First-principles data

Hf3SnO8 (space group P1), temperature: 300 by r²SCAN => maximum directional lattice thermal conductivity at room temperature from the Boltzmann transport equation with r2SCAN 7.64 W/m·K, average lattice thermal conductivity κ_L at room temperature without isotope scattering (Boltzmann transport equation, r2SCAN) 7.09 W/m·K, r2SCAN BTE 4ph share of heat-carrying phonon scattering at room temperature 4.8 %, mean free path above which phonons carry half of the heat at room temperature (Boltzmann transport, r²SCAN) 45.8 nm, r2SCAN phonon thermal conductivity in the a direction at room temperature from Boltzmann transport theory 7.61 W/m·K, b-axis κ_l at room temperature obtained by solving the BTE with the r²SCAN functional 7.50 W/m·K
LuPd2Si (space group Pnma) by r²SCAN => theoretical energy gap 0.00 eV
theta-Al2O3 (space group C2/m) by r²SCAN => high-frequency dielectric constant ε_∞ (r2SCAN) 2.97 [expt.: Al2O3 (sapphire, R-3c): electronic permittivity = 3.071 (single crystal, extrapolated from visible refractive index, refractive index dispersion)]
Ca3PbSe4 (space group Pm-3m) by derived from AMSET without the carriers' screening of phonons (r²SCAN's bands fitted to HSE06's, with spin-orbit coupling), and from the phonons' Boltzmann equation (r²SCAN+rVV10) => ZT_max (n-type, T = 600 K, κ_ph scaled from 300 K) 0.0313
brookite TiO2 (space group Pbca) by r²SCAN with independent particles and HSE06's gap, at 589 nm => double refraction at 589 nm (if that is longer than the direct-gap wavelength) 0.091, refractive index n at 589 nm (below the direct band gap) 2.46
SmLuO3 (space group Pnma) by r²SCAN+rVV10 => highest AO figure of merit for longitudinal acoustic waves 1.07 10⁻¹⁵ s³/kg, maximum Brillouin figure of merit n⁷p²/(ρv) 52.6 10⁻⁹ m² s/kg, pressure dependence of the mean index of refraction d⟨n⟩/dP 1.52 10⁻³ per GPa, max. stress optical coefficient (SOC) 4.64 per TPa
fluorite-type SrCl2 by HSE06 => theoretical energy gap 6.65 eV [expt.: band gap = 7.5 eV (Cl K and L2)]
TiSn4O10 (space group P-421m) by r²SCAN+rVV10 => net magnetization 0.00 μB/atom
CuCo4GaSe8 (space group F-43m), temperature: 300, mass of: Ga, mass: 114.8 by Boltzmann equation in the hybrid HSE06, with Ga's mass set to 114.8 => ⟨κ_l⟩ (300 K, BTE, HSE06, one element assigned a different mass) 13.49 W/m·K, phonon thermal conductivity κ_ph in the best heat-conducting direction at room temperature from HSE06 Boltzmann transport, with the mass of one atomic species altered 13.49 W/m·K, lattice thermal conductivity along the least conductive direction at room temperature (BTE, HSE06, atomic mass of one element changed) 13.49 W/m·K, lattice thermal conductivity anisotropy ratio κ_max/κ_min at room temperature (BTE, HSE06, one element's mass changed) 1.00, HSE06-BTE mean phonon thermal conductivity κ_ph at room temperature with no isotope disorder and the mass of one element substituted 13.77 W/m·K, mean frequency-normalised phonon broadening at room temperature from HSE06 Boltzmann transport with one element's atomic mass artificially changed 0.64 %
MgScBO4 (space group Pnma), temperature: 300 by Boltzmann equation in PET-MAD, on a structure that the potential relaxed and DFT didn't => average κ_L at room temperature (MLIP, BTE) 5.14 W/m·K, largest principal value of the lattice thermal conductivity tensor at room temperature (machine learning interatomic potential, phonon BTE) 7.63 W/m·K, smallest principal value of the MLIP-based BTE lattice thermal conductivity tensor at room temperature 3.78 W/m·K, κ_L,max/κ_L,min at room temperature (MLIP, BTE) 2.02, Tr(κ_L)/3 of the isotope-pure crystal at room temperature from the phonon Boltzmann equation with an ML interatomic potential 5.21 W/m·K, mode-averaged relative phonon linewidth ⟨Γ/ω⟩ (MLFF + BTE, 300 K) 2.77 %
Nb2Mn3Ir (space group P63/mmc) by r²SCAN => spectrally averaged (400–700 nm) volume-normalised absorption of a small nanosphere in water 10.3 μm² per μm³
monoclinic Sr2ScSbO6 by Boltzmann equation in the hybrid HSE06 => relative coherence contribution to the lattice thermal conductivity at room temperature (BTE, HSE06) 13.69 %, maximum-to-minimum directional phonon thermal conductivity ratio at room temperature from HSE06 1.09, smallest principal value of the lattice thermal conductivity tensor at room temperature (HSE06) 3.51 W/m·K, mean fractional phonon linewidth ⟨Γ/ω⟩ at room temperature from HSE06 2.5 %, direction-averaged lattice thermal conductivity κ_lat at room temperature from the HSE06 phonon BTE 3.63 W/m·K
SrIrIn4 (space group Pmma) by the bands' velocities (r²SCAN, with PBEsol's spin-orbit correction) => r²SCAN intraband plasma frequency with spin-orbit coupling correction, if any 3.17 eV
zinc-blende BP by r²SCAN => shear modulus 174 GPa, E 388 GPa [expt.: shear modulus = 136 GPa, Young's modulus = 362 GPa (polycrystal, nanoindentation)]
Hg2CdSe3 (space group Imm2) by r²SCAN+rVV10 => theoretical energy gap 0.00 eV
Y4SiSe3 (space group I4/mmm) by r²SCAN => volume 24.3 Å³/atom
Ta2Nb5W5 (space group C2/m) by r²SCAN, from the optical spectrum => intraband plasma frequency 6.36 eV
Zr3GeO8 (space group I-42m) by G0W0 with spin-orbit coupling => theoretical energy gap 6.15 eV
MnPd5S (space group P4/mmm), temperature: 300 by Boltzmann equation in PET-OMat, on a structure that the potential relaxed and DFT didn't (remark: without scattering by electrons or spins; metallic, and in good metals electrons carry most of the heat; the lattice part leaves out scattering by electrons, so may be too high) => average κ_L at room temperature (MLIP, BTE) 2.42 W/m·K, largest principal value of the lattice thermal conductivity tensor at room temperature (machine learning interatomic potential, phonon BTE) 3.00 W/m·K, smallest principal value of the MLIP-based BTE lattice thermal conductivity tensor at room temperature 1.27 W/m·K, κ_L,max/κ_L,min at room temperature (MLIP, BTE) 2.37, Tr(κ_L)/3 of the isotope-pure crystal at room temperature from the phonon Boltzmann equation with an ML interatomic potential 2.44 W/m·K, MLIP lattice thermal conductivity in the a direction at room temperature from the phonon BTE 3.00 W/m·K
Y4C7 (space group P21/c) by r²SCAN => net magnetization 0.00 μB/atom
KCu2NbSe4 (space group Ama2) by r²SCAN with spin-orbit coupling => r2SCAN spin splitting at the valence band maximum 0.000 meV, r²SCAN linear spin-splitting constant α_VBM 0.03 eV Å, Rashba-like share of the spin pattern at the top of the valence band (r2SCAN meta-GGA) 0.00 %, CBM spin splitting (r2SCAN) 1 meV, valence-band-edge valley splitting calculated with r²SCAN 0.000 meV
SrNi4O8 (space group C2/m) by Meep, on r²SCAN+U with the gap of HSE06 => extinction ratio of the wire grid at 365 nm 3.2 dB, wire-grid polarizer transmittance at 365 nm 91 %
AuInO2 (space group P63/mmc) by r²SCAN => volumetric mass density 9.68 g cm⁻³, E_coh 4.05 eV/atom
Fe8Al2Ge(20-1) (space group C2/m) by r²SCAN => work function 4.57 eV